Formula & Symmetry & Case & Method & Result & experiment \\
\hline
Tm3Co2Ni2C7 & Cmcm & - & GGA-PBE & E_form 0.2 eV/atom & - \\
Cd5S2Se3 & C2/m & - & GGA-PBE & average volume per atom 22 Å^3/atom & - \\
Hg2Sb2Te5 & P-3m1 & P-3m1-ordered, unlike-pair fraction 29% & GGA-PBEsol & average volume per atom 29 Å^3/atom & - \\
MgZnSi2O6 & R3 & lattice parameters set to MgZnGe2O6 values & revPBE & electron band mass 0.31 m_e & - \\
calcium difluoride & P42/mnm & biaxially strained by +1.2% in the (001) plane & HSE06@PBE & calculated Eg 8.9 eV & unstrained CaF2 (Fm-3m): band gap 12.0 eV \\
CdCl2-type cobaltous chloride & R-3m & +1.6% [11-20] uniaxial strain & PBE+rVV10L & net magnetic moment μ 1.0 μ_B/atom & - \\
Zn3S2Te & P3m1 & biaxially strained by +2% in the (0001) plane & LDA & calculated minimum direct band gap 0.303 eV & - \\
InAlN2 & Pmc21 & +2.4% biaxial strain in the (001) plane & GGA-PBE & softest optical mode frequency at q = 0 (negative if unstable) 95.20 cm⁻¹ & - \\